Calculated properties

Q: What does HSE03 give for the point defect Ga_Ge (site 2 of 2) in a sheet of GeAsSe (site fraction 1/8)?
A: The valence band maximum below the vacuum level is 5.99 eV.

Q: What does WC give for ordered PdAs1.5P0.5 [#1] (remark: doubtful: it includes the strain energy of another functional's geometry)?
A: The heat of formation is -0.31 eV atom⁻¹.

Experiment gives NbN (phase not stated) a work function of 3.92 eV.
Task: estimate the PBEsol result for the (11-20) face of WC-type niobium mononitride (7.3 Å slab).
Answer: work function φ 4.14 eV

As measured, MoO3 (Pnma) has a volume of 12.69 Å³/atom (diffraction).
Task: estimate the PBEsol result for cubic molybdic oxide.
Answer: V/N 13.6 Å3/atom

Q: What does r2SCAN give for WTaCN [#25]?
A: The heat of formation is -0.75 eV atom⁻¹.

In experiments on Zn17Lu2 (R-3m), a = 8.922, c = 13.102 Å (diffraction structure determination).
Task: estimate the PBEsol result for Zn17Lu2 [#166].
Answer: unit-cell edge length a 8.738 Å and c 12.87 Å

Task: estimate the WC result for the (100) face of Pb3SnSe2Te2 [#12] (21.6 Å slab) (remark: doubtful: it includes the strain energy of another functional's geometry).
Answer: surface energy γ 0.39 J/m2

Q: What does HSE06 give for the (11-20) surface of CdZnSeTe [R3m] (8.6 Å film)?
A: The calculated Eg (direct) is 2.426 eV.